Within revPBE, GaAlN2 (R-3m) (on the lattice of InAlN2) is found to have a harmonic average of the effective mass of holes over crystal directions of 0.880 m₀.
Within GGA-PBEsol, zincblende boron monoarsenide (pressurized to 2.5 GPa) is found to have a harmonic average of the effective mass of holes over crystal directions of 0.231 m₀.
antifluorite Li2Se (Fm-3m) (-0.8% uniaxial strain along [001]) was studied in GGA-PBEsol, where its harmonic average of the effective mass of holes over crystal directions equals 0.557 m₀, its VRH shear modulus G equals 27.08 GPa, its VRH Young's modulus equals 64.88 GPa, its energy relative to the unstrained structure equals 0.220 meV per atom and its longitudinal stress in uniaxial tension (+) or compression (−) equals -0.479 GPa.
Within GGA-PBEsol, GaAlAg₂Te₄ (I4̄) is found to have a harmonic average of the effective mass of holes over crystal directions of 0.156 m₀, a VRH shear modulus G of 17.83 GPa, a VRH Young's modulus of 47.76 GPa, a highest Γ-point phonon frequency of the simulation cell of 297.8 cm⁻¹, an enthalpy of mixing ΔH_mix from the I4̄2d end members AgGaTe₂ and AgAlTe₂ of 0.956 meV per atom and a Poisson's ratio from the Hill-averaged bulk and shear moduli of 0.340.
ScInN2 (P4/mmm) (at 6 GPa) was studied in GGA-PBEsol (remark: doubtful), where its harmonic average of the effective mass of holes over crystal directions equals 0.505 m₀.
B2PSb (P-4m2) (at 4 GPa) was studied in rSCAN, where its harmonic average of the effective mass of holes over crystal directions equals 0.229 m₀.
nitratine (nitrate of soda) (R3̄c) (pressurized to 7.5 GPa) was studied in LDA (remark: doubtful), where its harmonic average of the effective mass of holes over crystal directions equals 5.634 m₀.
Within LDA, lanthanum yttriate (P3m1) (pressurized to 6 GPa) (remark: doubtful) is found to have a harmonic average of the effective mass of holes over crystal directions of 1.111 m₀.
boron nitride (P6̄m2) was studied in optB88-vdW (remark: doubtful), where its harmonic average of the effective mass of holes over crystal directions equals 0.937 m₀.
caesium auride (Pm3̄m) (-3.6% uniaxial deformation along [001]) was studied in GGA-PBEsol, where its harmonic average of the effective mass of holes over crystal directions equals 0.128 m₀, its energy relative to the unstrained structure equals 2.151 meV per atom and its longitudinal stress in uniaxial tension (+) or compression (−) equals -0.513 GPa.
Within LDA, ordered Ga₀.₇₅Al₀.₂₅P (P4̄3m) (lattice parameters set to Ga₃AlAs₄ values) is found to have a harmonic average of the effective mass of holes over crystal directions of 0.186 m₀.
K3AuO (Pm-3m) (-0.5% biaxial strain in the (001) plane) was studied in GGA-PBEsol (remark: doubtful), where its harmonic average of the effective mass of holes over crystal directions equals 1.918 m₀.
Within r²SCAN, MgZnO2 (P-4m2) (-1.6% biaxial strain in the (100) plane) is found to have a harmonic average of the effective mass of holes over crystal directions of 0.944 m₀, an energy relative to the unstrained structure of 4.335 meV per atom and a half-trace of the in-plane stress tensor (compression negative) of -3.642 GPa.
Ruddlesden-Popper dibarium stannate (I4/mmm) (+1.6% uniaxial deformation along [001], cell otherwise fixed) was studied in GGA-PBEsol (remark: doubtful), where its harmonic average of the effective mass of holes over crystal directions equals 1.817 m₀.
Within RPBE, ordered AlAs₀.₅Sb₀.₅ (P4̄m2) (pressurized to 4 GPa) is found to have a harmonic average of the effective mass of holes over crystal directions of 0.224 m₀.
Within GGA-PBEsol, Ga₃BP₄ (P4̄3m) is found to have a harmonic average of the effective mass of holes over crystal directions of 0.327 m₀, a VRH shear modulus G of 64.76 GPa, a VRH Young's modulus of 159.6 GPa, a highest Γ-point phonon frequency of the simulation cell of 588.5 cm⁻¹, an enthalpy of mixing ΔH_mix from the F4̄3m end members BP and GaP of 131.6 meV per atom and a Poisson's ratio from the Hill-averaged bulk and shear moduli of 0.232.
Within PBE+D3(BJ), 2H-stannic sulfide (biaxial ε∥ = -0.5%, (0001) plane) is found to have a harmonic average of the effective mass of holes over crystal directions of 0.879 m₀, a VRH shear modulus G of 23.36 GPa, a VRH Young's modulus of 57.84 GPa, an elastic tensor component C11 of 130.9 GPa and an elastic tensor component C12 of 34.59 GPa.
Experimentally, ZnO (P63mc) has a hole mass of 0.59 m_e (overall value). wurtzite ZnO (P63mc) was studied in PBEsol+U, where its harmonic average of the effective mass of holes over crystal directions equals 0.494 m₀.
Within LDA, Li₄H₃I (Pm3̄m) (remark: doubtful) is found to have a harmonic average of the effective mass of holes over crystal directions of 4.103 m₀.
Within rev-vdW-DF2, TaNaN₂ (R3̄m) (remark: doubtful) is found to have a harmonic average of the effective mass of holes over crystal directions of 0.374 m₀.
When SnO2 (P42/mnm) at ambient pressure is measured, the Young's modulus is 263 GPa (298 K), the C11 is 262 GPa (single crystal, ultrasonic pulse superposition) and the C12 is 177.2 GPa (single crystal). When SnO2 (rutile, P42/mnm) at ambient pressure is measured, the shear modulus is 101.67 GPa (298 K, Hill average from single-crystal constants, ultrasonic pulse). Within GGA-PBEsol, rutile SnO2 (P42/mnm) (at 3 GPa) is found to have a harmonic average of the effective mass of holes over crystal directions of 1.395 m₀, a VRH shear modulus G of 86.70 GPa, a VRH Young's modulus of 228.1 GPa, an elastic tensor component C11 of 239.8 GPa and an elastic tensor component C12 of 182.7 GPa.
Within WC, ordered AlP₀.₅As₀.₅ (P4̄m2) (biaxial ε∥ = +2%, (001) plane) is found to have a harmonic average of the effective mass of holes over crystal directions of 0.272 m₀.
Experimentally, unstrained SiC (3C, F-43m) has a hole mass of 0.45 m_e. Within GGA-PBE, 3C-SiC (F-43m) (+2% uniaxial strain along [110]) is found to have a harmonic average of the effective mass of holes over crystal directions of 0.492 m₀.
In the lab, unstrained CdTe (F-43m) shows a shear modulus of 14.2 GPa and a Young's modulus of 36.5 GPa (polycrystal, 298 K, hot-pressed Irtran). In the lab, unstrained CdTe (zincblende, F-43m) shows a hole mass of 0.63 m_e (300 K). zincblende cadmium(II) telluride (biaxial ε∥ = +1.5%, (001) plane) was studied in GGA-PBEsol, where its harmonic average of the effective mass of holes over crystal directions equals 0.122 m₀, its VRH shear modulus G equals 14.14 GPa, its VRH Young's modulus equals 37.92 GPa, its energy relative to the unstrained structure equals 1.839 meV per atom and its half-trace of the in-plane stress tensor (compression negative) equals 0.587 GPa.
cubic potassium metatantalate (pressurized to 5 GPa) was studied in LAK (remark: doubtful), where its harmonic average of the effective mass of holes over crystal directions equals 1.476 m₀.
Within GGA-PBEsol, Zn₂CaP₂ (P3̄m1) (-3% uniaxial deformation along [0001], cell otherwise fixed) is found to have a harmonic average of the effective mass of holes over crystal directions of 0.237 m₀, an energy relative to the unstrained structure of 7.356 meV per atom and a longitudinal stress in uniaxial tension (+) or compression (−) of -4.128 GPa.
Experimentally, GeTe (R3m) has a hole mass of 0.3 m_e (2e+20 carriers per cm³, density-of-states). α-germanium(II) telluride (R3m) (biaxial ε∥ = +0.8%, (0001) plane) was studied in r²SCAN, where its harmonic average of the effective mass of holes over crystal directions equals 0.193 m₀, its energy relative to the unstrained structure equals 0.950 meV per atom and its half-trace of the in-plane stress tensor (compression negative) equals 0.742 GPa.
Measurements on unstrained InP (F-43m) find a hole mass of 0.6 m_e (298 K, density-of-states). Within LDA, zincblende indium monophosphide (biaxial ε∥ = +0.75%, (001) plane) is found to have a harmonic average of the effective mass of holes over crystal directions of 0.076 m₀.
Within TPSS, cubic boron monophosphide is found to have a harmonic average of the effective mass of holes over crystal directions of 0.289 m₀.
w-aluminium nitride (+2% biaxial (0001) strain at constant perpendicular cell length) was studied in PBEsol+D3, where its harmonic average of the effective mass of holes over crystal directions equals 0.619 m₀.
calcite-type magnesium carbonate (biaxial ε∥ = -1%, (0001) plane) was studied in TPSS, where its harmonic average of the effective mass of holes over crystal directions equals 3.023 m₀, its energy relative to the unstrained structure equals 1.903 meV per atom and its half-trace of the in-plane stress tensor (compression negative) equals -2.878 GPa.
Within GGA-PBE, GeSi3 (P3m1) (-1.5% uniaxial strain along [0001]) is found to have a harmonic average of the effective mass of holes over crystal directions of 0.208 m₀.